Calculated properties

Experiment gives In0.5Al0.5N (alloy, wurtzite, P63mc) an optical gap of 2.56 eV (film, sputtered on sapphire, degenerate n-type 10^20-10^21 cm-3, Burstein-Moss shifted). At the HSE06@PBE level, ordered In0.5Al0.5N (P3m1, no. 156) (under 15 GPa pressure) shows a theoretical smallest direct gap of 2.318 eV.
According to PBE, HfSnGeSi3N8 (Pm) has a volume of 12.9 Å³/atom.
Experiment gives LiOH (P4/nmm) a volume of 9.08 Å³/atom (diffraction). At the PBE+D3 level, LiOH (Cmcm, no. 63) shows a volume of 7.6 Å³/atom.
According to MACE-MPA-0 (machine-learned potential), Li3NbS4 (lithium niobium sulfide) (P-43m, no. 215) has a bulk modulus of 15 GPa.
Experimentally, HfO2 (Pbca) has a = 5.06, b = 10.017, c = 5.228 Å (diffraction, on the paper's own axes). Experimentally, unstrained HfO2 (tetragonal, P42/nmc) has a density of 10010 kg/m³. At the PBEsol level, orthorhombic-I HfO2 (ε_biax = +1.6% in the (001) plane) shows a lattice constant a of 5.217 Å, a lattice constant b of 5.333 Å, a lattice constant c of 9.952 Å, a density of 10.10 g/cm³, a mean distance to the nearest neighbour of 2.086 Å and a shortest distance from O to its first shell of neighbours of 2.042 Å.
At the TPSS level, Pt6InBi (P4/mmm) (remark: doubtful: it includes the strain energy of another functional's geometry) shows a formation energy of -0.23 eV/atom.
According to rev-vdW-DF2, Sn5MgS6 (P4mm) has a volume of 24.9 Å³/atom.
At the PBE level, 2H-AgGaO2 (under biaxial strain of -3.6% in the (0001) plane, other dimensions fixed) shows a mean distance to the nearest neighbour of 2.011 Å, a shortest distance from Ag to its first shell of neighbours of 2.093 Å and a longest distance from Ag to its first shell of neighbours of 2.093 Å.
At the PET-MAD-S 1.6 (machine-learned potential) level, PbGe2Te3 (P-3m1, no. 164) shows a formation energy of -0.17 eV/atom.
Experiment gives PdS2 (orthorhombic, Pbca) a density of 4.71 g/cm³. According to PBE, pyrite-type PdS2 (Pa-3, no. 205) has a density of 5.359 g/cm³, a mean distance to the nearest neighbour of 2.213 Å, a lattice constant a of 5.957 Å and a mean distance from the S site to its 4 nearest neighbours of 2.410 Å.
According to SevenNet-l3i5 (machine-learned potential), the Zn-Ru compound Zn3Ru2 (P4132, no. 213) has a lowest optical phonon at the zone centre (negative if imaginary) of 40.80 cm⁻¹.
According to PBEsol, LaYB6C6 (R3m) has a volume of 9.7 Å³/atom.
According to PBE, BaSrF4 (Pmn21) has a longest distance from Sr to its first shell of neighbours of 2.676 Å.
According to PBE, the Ni-Cu compound Ni3Cu4 (C2/m, no. 12) (uniaxially strained by +1% along [010]) (remark: doubtful) has a density of states within about 0.2 eV of the Fermi level of 0.828 states/eV per atom and a spin polarisation near the Fermi level of -22.81 %.
According to PET-OMat-S (machine-learned potential), ordered Ta0.5Nb0.5As (Imm2, no. 44) (ε_biax = +1% in the (001) plane) has a volume of 17.9 Å³/atom.
As measured, NaCl (Fm-3m) has a formation enthalpy of -411 kJ/mol (298 K, bomb calorimetry). At the PBEsol level, rock-salt NaCl (Fm-3m) shows a formation energy of -1.86 eV/atom.